Calculated properties

When delta1-MoN is calculated with PBE, the E_form is -0.3 eV atom⁻¹. Experimentally, MoN (phase not stated) has a formation enthalpy of -17 kcal/mol.
When NaInS2 (R-3m) is calculated with r2SCAN+rVV10, the E_form is -1.1 eV atom⁻¹.
We ran r2SCAN on CsRuOBr4 (P4_2/mmc) and found that its E_form is -1.0 eV atom⁻¹.
We ran r2SCAN on MnPd3O8 (R-3m) and found that its E_form is -0.8 eV atom⁻¹.
When K2Ba2OTe2 (I4/mmm) is calculated with r2SCAN+rVV10, the E_form is -1.9 eV atom⁻¹.
When HfNbSnB (P-3m1) is calculated with PBE, the E_form is -0.5 eV atom⁻¹.
When Co2Sc3F15 (Pmm2) is calculated with r2SCAN+U, the E_form is -3.4 eV atom⁻¹.
We ran r2SCAN on ZnWO3(TeO3) (P3) and found that its E_form is -1.7 eV atom⁻¹.
When Lu2TaW2Si4 (P2_1/c) is calculated with PBE, the E_form is -0.6 eV atom⁻¹.
We ran optB86b-vdW on TlInI2 (Amm2) and found that its E_form is -0.6 eV atom⁻¹.
We ran HSEsol on HfIBr2 (Amm2) and found that its E_form is -1.3 eV atom⁻¹.
We ran r2SCAN on Pr2Ta2O7Cl2 (C2/m) and found that its E_form is -3.3 eV atom⁻¹.
When cubic SrF2 is calculated with HSE06, the E_form is -4.1 eV atom⁻¹. In experiments on it, the formation enthalpy is -1214.6 kJ/mol (298 K).
When Rh13Cu2 (I4/mmm) is calculated with r2SCAN, the E_form is 0.0 eV atom⁻¹.
We ran r2SCAN+U on FeO(SO4) (C2/c) and found that its E_form is -1.3 eV atom⁻¹.
We ran PBE on cubic RbTaO3 and found that its E_form is -2.6 eV atom⁻¹.
When AlP3O9 (R32) is calculated with r2SCAN, the E_form is -2.5 eV atom⁻¹.
When CuPt3O6 (Cmmm) is calculated with r2SCAN, the E_form is -0.7 eV atom⁻¹.
When RbGdS4 (P4/nbm) is calculated with r2SCAN, the E_form is -1.4 eV atom⁻¹.
When NaAgF3 (Cc) is calculated with r2SCAN, the E_form is -2.0 eV atom⁻¹.
When KPt2Bi (P6_3/mmc) is calculated with r2SCAN, the E_form is -0.2 eV atom⁻¹.
We ran PBE on La2O2Se (Amm2) and found that its E_form is -2.6 eV atom⁻¹.
We ran r2SCAN on OsAsTe (P21/c) and found that its E_form is -0.2 eV atom⁻¹.
When LaMg2RuO6 (P2_1) is calculated with r2SCAN, the E_form is -2.5 eV atom⁻¹.
We ran r2SCAN+rVV10 on TlAuS2 (P21/c) and found that its E_form is -0.2 eV atom⁻¹.
When Ba3Ni2TaO9 (Cm) is calculated with r2SCAN+U, the E_form is -2.4 eV atom⁻¹.
We ran r2SCAN+U on KFeO2 (Immm) and found that its E_form is -1.7 eV atom⁻¹. Measurements on KFeO2 (Pbca) find a formation enthalpy of -691 kJ/mol (298 K, thermochemical tables).
When P3BrCl14 (I4/m) is calculated with r2SCAN+rVV10, the E_form is -0.8 eV atom⁻¹.
We ran r2SCAN+U on Na3Mn2O5 (P1) and found that its E_form is -1.9 eV atom⁻¹.
We ran r2SCAN+rVV10 on ThUSb4 (P4mm) and found that its E_form is -0.7 eV atom⁻¹.
We ran r2SCAN on CsCuNpSe2S (Cmcm) and found that its E_form is -1.5 eV atom⁻¹.
We ran r2SCAN on Fe2(OH)3Cl (P-1) and found that its E_form is -1.2 eV atom⁻¹.